{"compound": "Al3 Ga3 N1 P5", "space_group": "Cm, monoclinic", "method": "GGA-PBE", "cell length a [Å]": 14.01, "b [Å]": 3.787, "c [Å]": 8.995, "calculated density [g cm⁻³]": 3.322, "average nearest-neighbour interatomic distance [Å]": 2.233, "cell angle beta (conventional cell) [°]": 105.9}
{"compound": "Ge1 Si1", "space_group": "P63/mmc, hexagonal", "method": "WC", "remark": "doubtful: it includes the strain energy of another functional's geometry", "energy per atom referenced to the P3m1 structure [meV/atom]": 267.5}
{"compound": "Mo1 O6 W1", "space_group": "P4cc, tetragonal", "system": "-1% biaxial strain in the (110) plane", "method": "PET-OMat-S (machine-learned potential)", "volume [Å³ per atom]": 13.8}
{"compound": "Bi1 Br1 Zn2", "space_group": "R-3m, rhombohedral", "system": "at 2 GPa", "method": "LDA+SOC", "DOS near EF (about ±0.2 eV) [states/eV per atom]": 0.393, "⟨vF⟩ [10⁵ m/s]": 5.911}
{"compound": "Bi2 Cu1 Pd3 Sn2", "space_group": "Pmm2, orthorhombic", "method": "LDA (VWN)", "DOS near EF (about ±0.2 eV) [states/eV per atom]": 0.460}
{"compound": "In2PSb", "space_group": "P-4m2", "method": "PET-OMat-S (machine-learned potential)", "stiffness matrix element C44 [GPa]": 30.43, "Poisson's ratio from the Hill-averaged bulk and shear moduli": 0.277, "calculated Vickers hardness (empirical relation) [GPa]": 3.607, "isotropic aggregate VP [km s⁻¹]": 3.907, "transverse sound velocity vt of the polycrystalline aggregate [km s⁻¹]": 2.170, "elastic Debye temperature θD [K]": 228.3}
{"compound": "Sr2ZnBi2", "space_group": "Ibam", "system": "+2.4% uniaxial strain along [001], other dimensions held", "method": "r²SCAN", "average nearest-neighbour interatomic distance [Å]": 3.025, "minimum first-shell distance around Bi [Å]": 2.845, "maximum distance from Bi to its first-shell neighbors [Å]": 2.845}
{"compound": "H1 I2 Mg1 Na1", "space_group": "P2/m, monoclinic", "method": "PW91", "electron effective mass [m0]": 0.48}
{"compound": "Cd1 Hg1 I4", "space_group": "P-4m2, tetragonal", "method": "r2SCAN+rVV10", "electron effective mass [m0]": 0.25}
{"compound": "Al4 P1 Sb3", "space_group": "Cmmm, orthorhombic", "method": "LDA", "volume [Å³ per atom]": 19.8}
{"compound": "tetragonal BTO", "method": "GW (G0W0@LDA)", "calculated smallest direct gap [eV]": 3.977, "measured": "smallest direct gap = 3.05 eV (tetragonal, single crystal, 298 K, from k^2 extrapolation, optical absorption edge)"}
{"compound": "tausonite (STO)", "method": "r²SCAN", "calculated smallest direct gap [eV]": 2.648, "measured": "smallest direct gap = 3.77 eV (cubic perovskite, single crystal, 300 K, spectroscopic ellipsometry)"}
{"compound": "Ga2 Ge4 O11", "space_group": "P-1, triclinic", "method": "r2SCAN+D3(BJ)", "electron effective mass [m0]": 0.38}
{"compound": "MgW", "space_group": "Cmmm", "system": "+1.5% biaxial strain in the (001) plane, other dimensions held", "method": "PET-OMAD-S (machine-learned potential)", "remark": "without LO-TO splitting", "highest phonon wavenumber at q = 0 (without LO–TO splitting) [cm-1]": 277}
{"compound": "Ca1 Co1 O6 Sn2", "space_group": "C2/c, monoclinic", "method": "r²SCAN", "magnetic moment per atom [μ_B/atom]": 0.30}
{"compound": "ZrSnS4", "space_group": "P2/m", "system": "at 1.5 GPa", "method": "PBE+D3(BJ)", "maximum distance from Zr to its first-shell neighbors [Å]": 2.593, "relative change in volume ΔV/V0 [%]": -3.848}